Calculated properties

formula, space group, system, lab value, method, result
β-GaS, -, "[0001] axis strained by +2.25%, remaining dimensions unchanged", "unstrained GaS (P63/mmc): smallest direct gap 2.79 eV (powder, diffuse reflectance)", HSE06+D3(BJ), theoretical minimum vertical band gap 2.897 eV
CdPb3SSe3, Imm2, under biaxial strain of -0.5% in the (001) plane, -, rVV10, theoretical minimum vertical band gap 1.035 eV
InGa5BAs7, R3m, -, -, HISS, theoretical minimum vertical band gap 0.415 eV; hole conductivity effective mass (directional harmonic mean) 0.236 m_e
BaBi2CaZn, Cmc21, under biaxial strain of +1.5% in the (001) plane, -, HSE06, theoretical minimum vertical band gap 0.488 eV
2H-MoTe2, -, -, smallest direct gap 1.03 eV (room-temperature photoluminescence), HSEsol, theoretical minimum vertical band gap 1.406 eV
Rb2CdF4, I4/mmm, +1.6% biaxial strain in the (001) plane, -, WC, theoretical minimum vertical band gap 4.768 eV
beta-BaHfO8P2, -, -, -, HSE06, theoretical minimum vertical band gap 6.434 eV
BeZn2Te3, P3m1, at 0.5 GPa, -, HSE06, theoretical minimum vertical band gap 2.727 eV
BePbS4Zn2, P3m1, -, -, LDA, theoretical minimum vertical band gap 1.068 eV
HPRbSc, P63mc, -, -, r²SCAN, theoretical minimum vertical band gap 2.345 eV
Mg5SeTe4, I-4m2, -, -, PBEsol+SOC, theoretical minimum vertical band gap 1.895 eV
CaISbSr, R3m, -, -, PBEsol, theoretical minimum vertical band gap 1.367 eV
Cd3Hg2S4Te, Imm2, under biaxial strain of -1.5% in the (100) plane, -, evGW0@r2SCAN, theoretical minimum vertical band gap 0.747 eV
HfMgN2, R-3m, lattice fixed to that of MgTiN2, -, HSE06, theoretical minimum vertical band gap 2.983 eV
HfSe2, R-3m, -3% biaxial strain in the (0001) plane, "unstrained HfSe2 (1T, P-3m1): smallest direct gap 2.02 eV (reflectivity)", HSE06+D3, theoretical minimum vertical band gap 2.081 eV; strain-induced change in total energy 22.02 meV per atom; average of the two in-plane principal stresses (tension taken as positive) -4.693 GPa
KS2Sc, P-3m1, -, -, rev-vdW-DF2, theoretical minimum vertical band gap 2.154 eV